Calculated properties

compound, space group, case, functional, remark, result, measured
magnesium metagermanate (MgGeO3), "Cm, no. 8", -, MACE-MPA-0 (machine-learned potential), -, volume 11.3 Å³ per atom, "MgGeO3 (C2/c): volume 10.88 Å³/atom (293 K, diffraction)"
LiMn3O6, "Cm, no. 8", -, PBE+U, -, ΔEf -1.98 eV per atom, -
PtNiSi2, Cc, -, PET-OMat-S (machine-learned potential), -, ΔEf -0.56 eV per atom, -
Sr3Hf2SnO9, "P4/mmm, no. 123", "+5.4% shear, axes [110] and [001]", PBE, -, electron effective mass m* 0.42 m_0, -
Al2SeS, Pmn21, -, SevenNet-0 (machine-learned potential), -, incompressibility 18 GPa, -
WMoO6, "P4mm, no. 99", -, PBE, -, ΔEf -2.06 eV per atom, -
InAlO3, "Imma, no. 74", -, PBEsol, -, calculated minimum direct band gap 1.940 eV, -
CSi9, "R3m, no. 160", -, PET-MAD-S 1.6 (machine-learned potential), -, ΔEf 0.19 eV per atom, -
cinnabar-type cadmium telluride, -, in the unit cell of HgTe, r2SCAN, -, "single-crystal elastic constant C44 18.47 GPa; ν_VRH 0.299; longitudinal sound velocity vl (polycrystalline) 3.151 km s⁻¹; speed of sound (shear waves, polycrystal) 1.689 km s⁻¹; Debye temperature ΘD from the average sound velocity 175.4 K", "unstrained CdTe (F-43m): Debye temperature 162 K; unstrained CdTe (zincblende, F-43m): Poisson's ratio 0.41, longitudinal speed of sound 3.4 km/s (300 K), transverse speed of sound 1.7 km/s (300 K)"
LiYTe2, "R-3m, no. 166", -, PBEsol, -, volume 27.5 Å³ per atom, -
STO (SrTiO3), "R3m, no. 160", -, GW (G0W0@LDA), -, calculated minimum direct band gap 3.888 eV, "SrTiO3 (perovskite, Pm-3m): smallest direct gap 3.75 eV (ellipsometry)"
W2Se3Te, "P-3m1, no. 164", "+5.4% shear, axes [1-100] and [11-20]", rVV10, -, average nearest-neighbour interatomic distance 2.590 Å; minimum first-shell distance around Se 2.560 Å; maximum distance from Se to its first-shell neighbors 2.608 Å, -
cubic calcium stannate, -, at a pressure of 10 GPa, GLLB-SC, -, calculated bandgap 4.93 eV, "CaSnO3 (perovskite, Pnma) at ambient pressure: optical gap 4.44 eV"
Cd2TeSe, Cm, "+3% uniaxial strain along [010], other dimensions held", r2SCAN, -, electron effective mass m* 0.09 m_0, -
fcc gold, -, -, r2SCAN, -, incompressibility 155 GPa, bulk modulus 167 GPa
CaCdCl4, -, "ultrathin sheet, uniaxial ΔL/L0 = -1.5% along the in-plane direction orthogonal to a shortest lattice vector", PBE, -, unit cell dimension a 4.026 Å; unit-cell edge length b 6.803 Å; average nearest-neighbour interatomic distance 2.683 Å; thickness excluding van der Waals radii 2.906 Å; minimum first-shell distance around Cl 2.654 Å; maximum distance from Cl to its first-shell neighbors 2.754 Å, -
Pt2AuAg, "P2/m, no. 10", -0.75% (001) biaxial strain, PBE, -, electronic density of states near the Fermi level (within about 0.2 eV) 0.500 states/eV per atom; ΔE vs. the undeformed cell 1.842 meV/atom; ⟨σ∥⟩ (tension positive) -2.503 GPa, -
Sn2GeSiO8, "Cmm2, no. 35", +3% (010) biaxial strain, rigid-ion Morse (force field), -, volume 10.8 Å³ per atom, -
PbSi4Ge5, "Cm, no. 8", -, PBEsol, -, ΔEf 0.11 eV per atom, -
MnHg2Te3, "Cm, no. 8", "+1.5% shear, axes [010] and [001]", LDA, -, total magnetic moment per atom 0.00 μB/atom, -
Na5LiS6, "Amm2, no. 38", -1.5% (001) biaxial strain, PBE, -, calculated minimum direct band gap 1.637 eV, -
MgZnGe2O6, "R3, no. 146", +4.5% (0001) biaxial strain, PBEsol, -, volume 10.5 Å³ per atom, -
zirconium monosilicide (ZrSi), "Fm-3m, no. 225", -, PBEsol, -, ΔEf -0.75 eV per atom, ZrSi (phase not stated): formation enthalpy -149.5 kJ/mol
YLuAl2O6, "I-42m, no. 121", at a pressure of 5 GPa, PBE, -, min. optical phonon freq. at Γ (imag. as negative) -191.1 cm⁻¹, -
InAlSeTe, P3m1, +1.6% biaxial strain in the (0001) plane, GLLB-SC, -, directionally averaged hole effective mass (harmonic mean) 0.360 m_0, -
NiAl4, "I4/mmm, no. 139", -, PET-OMat-S (machine-learned potential), -, ΔEf -0.24 eV per atom, -
Ti3MoCo8, "R3m, no. 160", -, PET-OMat-S (machine-learned potential), -, ΔEf -0.21 eV per atom, -
IrV3O6, "R3m, no. 160", +1.5% (0001) biaxial strain, PBE, -, strain perpendicular to the (0001) plane -3.445 %, -
MoAg, "P4/nmm, no. 129", -, r2SCAN, doubtful: it includes the strain energy of another functional's geometry, ΔEf 0.44 eV per atom, -
monoclinic hafnia, "P2_1/c, no. 14", -, revPBE, -, electron effective mass m* 1.27 m_0, -
cubic SrVO3, -, FM, PBEsol, doubtful, total magnetic moment per atom 0.07 μB/atom, -
rhombohedral molybdenum disulphide, -, -1.5% (0001) biaxial strain, SevenNet-l3i5+D3(BJ) (machine-learned potential), -, volume 17.0 Å³ per atom, unstrained MoS2 (R3m): volume 17.61 Å³/atom (diffraction)